Simulation summary

Crystal, Space group, Case, measured, Theory, Remark, Computed band gap [eV]
Al2TaZr3C2, P3m1, -, -, PBE, -, 0.00
GaCuSeTe, Cc, -, "GaCuSeTe (I-42d): band gap 1.5 eV (film, optical transmittance and reflectance)", HSE06, -, 1.30
TiZrBa2O6, Pmm2, at 9 GPa, "TiZrBa2O6 (alloy, Pm-3m) at ambient pressure: band gap 3.3 eV (diffuse reflectance)", HSE06, -, 3.89
CuMgP, Pnma, -, -, WC, -, 0.00
Mo3WSe2Te6, P3m1, uniaxial [0001] strain of +0.75%, -, HSE06@PBE, -, 0.75
MoWTe4, P-6m2, at 3 GPa, -, HSE06@PBE, -, 0.90
cubic caesium lead chloride, -, "(001) in-plane biaxial strain of +1.6%, no out-of-plane cell relaxation", -, HSE06@PBE, -, 2.89
AlB5N6, P-62m, -, -, optB86b-vdW, -, 3.37
Pt3Ge, Pm-3m, same cell size and shape as Pt3Sn, -, r2SCAN, -, 0.00
ScPb2NbO6, Amm2, -1% biaxial strain in the (001) plane, "unstrained ScPb2NbO6 (alloy, Pm-3m): band gap 3.2 eV (optical absorption edge)", MS2, -, 2.85
Ti2PbBaO6, Pmm2, (100) in-plane biaxial strain of +3%, -, r2SCAN, doubtful: it relaxed to a cell whose proportions differ from the given one's by over 8%, 2.38
Ge2N2O, Cmc21, -0.5% uniaxial strain along [001], -, PBE0@PBE, -, 5.10
GaLi4BSb2, R-3m, -, -, PBE, -, 0.00
GaAlN2, P3m1, P3m1 order with 17% unlike pairs, -, HSE06@PBE, -, 3.92
SnBaO2, P4mm, (001) in-plane biaxial strain of -1.5%, -, r2SCAN, -, 1.14
SnNiLaH2, P6_3/mmc, uniaxial [0001] strain of -1.5%, -, PBE, -, 0.00